DFT results

r²SCAN predicts that beryllium and tin co-doped AlN, rocksalt phase, at 8.33% and 8.33% of the cation sites, respectively (relaxed lattice parameters and positions (zero stress), one Al$_{40}$Be$_4$Sn$_4$N$_{48}$ SQS, no configurational averaging) (remark: not checked against measurements) has a lattice parameter a of 4.091 Å.

r²SCAN gives ZrO$_2$:(Zn,W) in the polar Pca2₁ phase, on 6.25% and 6.25% of cation sites respectively (relaxed lattice parameters and positions (zero stress), one Zr$_{28}$Zn$_2$W$_2$O$_{64}$ SQS, no configurational averaging) (remark: not checked against measurements) a lattice parameter a of 5.284 Å, a b-axis lattice parameter of 5.049 Å and a c lattice parameter of 5.084 Å.

GGA-PBEsol gives Al$_{0.75}$Sc$_{0.25}$N:Si with compensating cation vacancies, layered hexagonal with the layers fixed flat, cation-site fractions 6.25% Si and 2.08% vacant (Al$_{32}$Sc$_{12}$Si$_3$N$_{48}$ SQS supercell, one configuration, coherent with wurtzite (0001) at +2% biaxial strain) (remark: not checked against measurements) a lattice parameter a of 3.283 Å and a c lattice parameter of 4.375 Å.

RPBE gives orthorhombic AlLuSi [No. 63] a lattice parameter a of 3.9989 Å, a unit-cell parameter b of 10.1195 Å and a unit-cell parameter c of 5.6556 Å. In experiments on it, a = 3.961, b = 10.047, c = 5.61 Å (295 K, XRD, on the paper's own axes).